Computed values

At the AM05 level, Ni3 Rh1 in No. 139 (using the CoNi₃ cell parameters) shows a net magnetization of 0.5 Bohr magnetons per atom. According to HSE12s, Co1 Ga2 Nb1 in No. 123 (-2% axial strain in the [100] direction) has a net magnetization of 0.4 Bohr magnetons per atom. At the r2SCAN+SOC level, vanadium(IV) telluride (VTe₂) in No. 164 (+1.2% [1-100]/[0001] shear strain) (remark: doubtful: the cells may be in different spin or electronic states, so their differences needn't come from the stated change) shows a net magnetization of 0.4 Bohr magnetons per atom. As measured, unstrained MnFe2Si (Fm-3m) has a saturation moment per atom of 0.4625 μB (2 K, spontaneous magnetization). At the optB86b-vdW level, MnFe2Si in Fm-3m (+3.6% shear strain between [110] and [001]) shows a net magnetization of 0.8 Bohr magnetons per atom. At the PBEsol level, Au2 Mg1 Mn1 N2 Pd4 in No. 139 (remark: not the ground state) shows a net magnetization of 0.3 Bohr magnetons per atom. At the HSE06 level, manganese(II) metasilicate (MnSiO₃) in No. 51 (using the CuSiO₃ cell parameters) shows a net magnetization of 1.0 Bohr magnetons per atom. At the PBEsol level, Co3 Cu1 Pt2 in No. 10 shows a net magnetization of 1.0 Bohr magnetons per atom. At the PBEsol level, Li2CrOBr5 in Cm shows a net magnetization of 0.1 Bohr magnetons per atom. At the rVV10 level, Hf2 S3 Se3 V1 in No. 156 (using the VPt₂S₃Se₃ cell parameters) shows a net magnetization of 0.1 Bohr magnetons per atom. At the r2SCAN level, As2 Eu1 Mg2 in No. 164 (under biaxial strain of -1% in the (0001) plane) shows a net magnetization of 1.4 Bohr magnetons per atom. At the rev-vdW-DF2+U+SOC level, ThCr2Si2-type GdIr₂Si₂ ((001)-plane biaxial strain: +2%, cell clamped out of plane) shows a net magnetization of 0.0 Bohr magnetons per atom. At the PBEsol level, ordered MnS₀.₂Se₀.₆Te₀.₂ in No. 160 (remark: not the ground state) shows a net magnetization of 2.4 Bohr magnetons per atom.